NiW$_{7}$ [Im$\bar{3}$m, cubic]; PBEsol+DMFT; largest screened d-shell local moment in the paramagnetic phase 0.099 μ_B; maximum short-time (τ = 0) d-shell moment 1.053 μ_B; quasi-particle mass in units of the bare band mass 1.068
Ge7S2SeTe4 [R3m], +0.8% biaxial strain in the (0001) plane; r2SCAN; lattice constant a 4.069 Å; unit cell dimension c 74.25 Å; mass density 5.436 g cm⁻³; mean distance to the closest neighbouring atom 2.716 Å; shortest Ge–X distance (X in the first shell) 2.589 Å; maximum first-shell bond length around germanium 3.265 Å
V$_{2}$CrS$_{6}$ [C2/m, monoclinic]; r2SCAN+D3(BJ); Cr-site bond length averaged over the 6 nearest neighbours 2.318 Å
SnCa$_{2}$Ba$_{4}$GeTe$_{8}$ [C2/m, monoclinic]; GLLB-SC (remark: doubtful); hole conductivity effective mass (directional harmonic mean) 0.924 m0
SrVNiAs2 [I-4m2]; MACE-MPA-0 (machine-learned potential); arithmetic mean of the Voigt and Reuss shear moduli 27.64 GPa; Hill-averaged Young's modulus 71.83 GPa; elastic tensor component C$_{11}$ 106.6 GPa; elastic tensor component C$_{12}$ 40.10 GPa; elastic tensor component C$_{13}$ 43.79 GPa; elastic tensor component C$_{33}$ 75.46 GPa
Ru$_{3}$CrLa$_{2}$P$_{4}$ [P$\bar{4}$m2, tetragonal]; PBEsol; total magnetic moment per atom 0.24 μB per atom
MnPt [P4/mmm, tetragonal]; HSE03; total magnetic moment per atom 0.00 μB per atom
N-Nb$_{2}$O$_{5}$; optB88-vdW; volume 14.3 Å³/atom; vs experiment: Nb2O5 (C2/c): volume 11.91 Å³/atom (diffraction)
Au$_{2}$V [Cmcm, orthorhombic], ε$_{biax}$ = -1.5% in the (001) plane, all other strains zero; r2SCAN; maximum local spin moment 2.097 μ_B
Pb$_{4}$Ni [P3$_{1}$21, trigonal]; SevenNet-l3i5 (machine-learned potential); arithmetic mean of the Voigt and Reuss shear moduli 7.74 GPa; Hill-averaged Young's modulus 21.68 GPa; elastic tensor component C$_{11}$ 44.67 GPa; elastic tensor component C$_{12}$ 28.90 GPa; elastic tensor component C$_{13}$ 30.93 GPa; elastic tensor component C$_{33}$ 56.85 GPa
C$_{2}$H$_{6}$Mg [P2$_{1}$/c, monoclinic]; r2SCAN+D3(BJ); Mg-site bond length averaged over the 2 nearest neighbours 2.150 Å
TlKI$_{2}$ [R$\bar{3}$m, rhombohedral], under 8 GPa pressure; PBEsol; volume 31.5 Å³/atom
CoCu$_{2}$Cl$_{4}$ [I$\bar{4}$2m, tetragonal]; HSE06; total magnetic moment per atom 0.43 μB per atom
Co$_{4}$V$_{3}$TaGe$_{4}$ [P$\bar{1}$, triclinic]; HSE06 (remark: doubtful: it includes the strain energy of another functional's geometry); formation energy -0.18 eV/atom
Pt$_{3}$V [Pm$\bar{3}$m, cubic], under 6 GPa pressure; PBEsol; mean density of states in a window of roughly ±0.2 eV centred on E$_{F}$ 1.039 states/eV per atom; mean Fermi velocity ⟨v$_{F}$⟩ 2.561 10⁵ m/s; spin polarization near E$_{F}$ 73.40 %; maximum local spin moment 1.374 μ_B; vs experiment: Pt3V (phase not stated) at ambient pressure: ordered moment 1 μB (for V, 1.7 K, atomically ordered)
MnRu [P4/mmm, tetragonal]; PBEsol; volume 12.2 Å³/atom
PtNiO$_{4}$ [P$\bar{3}$m1, trigonal]; TM (remark: doubtful: the gap is so narrow that the bands may be inverted); electron effective mass m* 1.17 m0
Zr$_{2}$Pr$_{2}$O$_{5}$S$_{2}$ [I4/mmm, tetragonal], (001)-plane biaxial strain: -1.5%; PBEsol; total magnetic moment per atom 0.36 μB per atom
ZrPtSi [P63mc]; r2SCAN; mass density 10.12 g cm⁻³; mean distance to the closest neighbouring atom 2.584 Å; lattice constant a 4.219 Å; unit cell dimension c 6.694 Å; Pt-site bond length averaged over the 7 nearest neighbours 2.633 Å
SiC$_{2}$N$_{4}$ [Pn$\bar{3}$m, cubic], ε$_{biax}$ = +3.6% in the (111) plane, all other strains zero; evGW@r2SCAN (remark: doubtful: the step to a band edge, which was taken from another method's bands, may not hold here); computed direct gap E$_{g}$,dir 7.234 eV
BeMgSi$_{2}$As$_{4}$ [I$\bar{4}$, tetragonal], (001)-plane biaxial strain: -2%; LDA; volume 20.2 Å³/atom
Co$_{2}$IrRu$_{3}$Nb$_{2}$ [Pmm2, orthorhombic], under 5 GPa pressure; r2SCAN; computed band gap E$_{g}$ 0.00 eV
HfGe$_{2}$Si$_{3}$N$_{8}$ [Cc, monoclinic]; r2SCAN (remark: doubtful); hole conductivity effective mass (directional harmonic mean) 1.808 m0
Sn$_{2}$AgTe$_{3}$ [Immm, orthorhombic]; LDA (remark: doubtful: it includes the strain energy of another functional's geometry); formation energy -0.16 eV/atom